Computed values

At the r2SCAN+rVV10 level, ScBN<sub>2</sub> (#25) shows a mass density of 3.381 g/cm³, a mean nearest-neighbor separation of 1.612 angstrom, an a-axis length of 2.767 angstrom, a unit cell dimension b of 5.185 angstrom, a unit-cell edge length c of 5.737 angstrom and a mean Sc-site bond distance (CN = 3) of 2.027 angstrom.
At the PBEsol level, Bi<sub>2</sub>NClI<sub>2</sub> (#115) shows a mass density of 7.100 g/cm³, a mean nearest-neighbor separation of 2.944 angstrom, an a-axis length of 4.890 angstrom, a unit-cell edge length c of 7.054 angstrom and a mean Bi-site bond distance (CN = 4) of 2.746 angstrom.
According to PBEsol, bixbyite-type vanadium trioxide has a mass density of 4.961 g/cm³, a mean nearest-neighbor separation of 1.952 angstrom, an a-axis length of 9.293 angstrom and a mean V-site bond distance (CN = 6) of 2.005 angstrom. As measured, it has a = 9.382 Å (cubic bixbyite, 4 K, neutron powder diffraction). As measured, V2O3 (corundum, R-3c) has a density of 4.87 g/cm³ (given as specific gravity).
According to PBEsol, CsPbI<sub>3</sub> (caesium lead iodide) (#221) has a mass density of 4.935 g/cm³, a mean nearest-neighbor separation of 3.377 angstrom, an a-axis length of 6.237 angstrom and a mean Cs-site bond distance (CN = 12) of 4.410 angstrom. Measurements on it find a = 6.289 Å (cubic perovskite).
According to PBEsol, TiNi<sub>3</sub>Al<sub>8</sub> (#21) has a mass density of 4.088 g/cm³, a mean nearest-neighbor separation of 2.487 angstrom, an a-axis length of 5.024 angstrom, a unit cell dimension b of 8.516 angstrom, a unit-cell edge length c of 8.351 angstrom and a mean Ni-site bond distance (CN = 10) of 2.517 angstrom.
At the PBEsol level, Pb<sub>2</sub>HfSnO<sub>6</sub> (#38) shows a mass density of 9.673 g/cm³, a mean nearest-neighbor separation of 2.134 angstrom, an a-axis length of 4.110 angstrom, a unit cell dimension b of 8.178 angstrom, a unit-cell edge length c of 8.249 angstrom and a mean Hf-site bond distance (CN = 6) of 2.063 angstrom.
According to PBEsol, TaCo4Ni3Si4 (Pm) has a mass density of 8.679 g/cm³, a mean nearest-neighbor separation of 2.316 angstrom, an a-axis length of 5.039 angstrom, a unit cell dimension b of 3.637 angstrom, a unit-cell edge length c of 7.380 angstrom and an angle between the a and c axes of the conventional cell of 94.17 °.
At the PBE level, LaSi<sub>2</sub>NbO<sub>8</sub> (#119) shows a mass density of 4.756 g/cm³, a mean nearest-neighbor separation of 1.753 angstrom, an a-axis length of 6.945 angstrom, a unit-cell edge length c of 6.023 angstrom and a mean La-site bond distance (CN = 8) of 2.406 angstrom.
At the PBE level, HfNb5N6 (P-31m) shows a mass density of 9.038 g/cm³, a mean nearest-neighbor separation of 2.247 angstrom, an a-axis length of 5.133 angstrom, a unit-cell edge length c of 5.853 angstrom and a mean Nb-site bond distance (CN = 6) of 2.249 angstrom.
At the PBEsol level, AgAlGe (#216) shows a mass density of 6.008 g/cm³, a mean nearest-neighbor separation of 2.651 angstrom, an a-axis length of 6.121 angstrom and a mean Ag-site bond distance (CN = 4) of 2.651 angstrom.
According to PBEsol, wurtzite cuprous chloride (#186) (remark: doubtful) has a mass density of 4.466 g/cm³. As measured, CuCl (cubic, F-43m) has a density of 4.14 g/cm³ (298 K).
At the r2SCAN level, Ba2TaIrO6 (P4/mmm) shows a mass density of 9.111 g/cm³, a mean nearest-neighbor separation of 2.162 angstrom, an a-axis length of 4.109 angstrom, a unit-cell edge length c of 8.031 angstrom and a mean Ir-site bond distance (CN = 6) of 2.059 angstrom.
According to PBE, NbSi<sub>2</sub>CGe<sub>2</sub> (#156) has a mass density of 5.330 g/cm³, a mean nearest-neighbor separation of 2.206 angstrom, an a-axis length of 3.123 angstrom, a unit-cell edge length c of 11.30 angstrom and a mean Nb-site bond distance (CN = 10) of 2.946 angstrom.
According to PBEsol, O6Pb2RuSn (P4/mmm) has a mass density of 9.447 g/cm³, a mean nearest-neighbor separation of 2.150 angstrom, an a-axis length of 3.967 angstrom, a unit-cell edge length c of 8.154 angstrom and a mean Ru-site bond distance (CN = 6) of 1.988 angstrom.
At the PBEsol level, willemite-II trisilicon tetranitride (#220) shows a mass density of 3.462 g/cm³, a mean nearest-neighbor separation of 1.748 angstrom, an a-axis length of 6.457 angstrom and a mean Si-site bond distance (CN = 8) of 2.384 angstrom. In experiments on Si3N4 (β, P63/m), the density is 3190 kg/m³, or 3.19 g/cm³ (theoretical pore-free density).
According to PBEsol, Ga2ScBN4 (Cm) has a mass density of 4.952 g/cm³, a mean nearest-neighbor separation of 1.768 angstrom, an a-axis length of 11.26 angstrom, a unit cell dimension b of 3.089 angstrom, a unit-cell edge length c of 5.353 angstrom and an angle between the a and c axes of the conventional cell of 115.2 °.